Simulation summary

Compound, Space group, Case, Theory, Average volume per atom [Å^3/atom], experimental value
Rb2Ag2SeTe, P-6m2, -, HSE06 hybrid DFT, 32.8, -
YZrAs, P4/nmm, -, optB88-vdW, 22.5, -
Rb2K2BeAs2, R-3m, -, DFT (PBEsol), 35.6, -
SrSiAs2, I-42d, -, HISS, 25.3, -
YAgSn2S4, P2/m, under uniaxial strain of +1% in the [001] direction, r2SCAN meta-GGA, 23.2, -
Cs4BeSb2, R-3m, -, DFT (PBEsol), 48.1, -
Zn2SnSiP4, I-4, -, r2SCAN meta-GGA, 20.7, -
IrRhIn2, P4/mmm, -, DFT-LDA, 16.1, -
chalcopyrite silver indium sulfide, -, (001)-plane biaxial strain: -3%, DFT (PBEsol), 23.4, unstrained AgInS2 (I-42d): volume 24.16 Å³/atom (diffraction)
Si2GeO6, Cc, -, r2SCAN meta-GGA, 12.9, -
ZnAsI, Cmcm, -, rVV10, 30.3, -
In2AlP2As, Cm, -, DFT (PBEsol), 24.4, -
ZnCN2 (zinc cyanamide), R-3m, (11-20)-plane biaxial strain: -1.6%, mBEEF, 10.8, "unstrained ZnCN2 (I-42d): volume 13.16 Å³/atom (293 K, diffraction)"
ZrPd2O6, P-31m, +0.5% uniaxial strain along [1-100], SevenNet-l3i5 (machine-learned potential), 11.9, -
LaEuPd6Au4, Immm, -, HISS, 19.7, -
Ca2Pt5AuAl4, Cmmm, under uniaxial strain of -0.75% in the [001] direction, CHGNet 0.3.0 (machine-learned potential), 18.4, -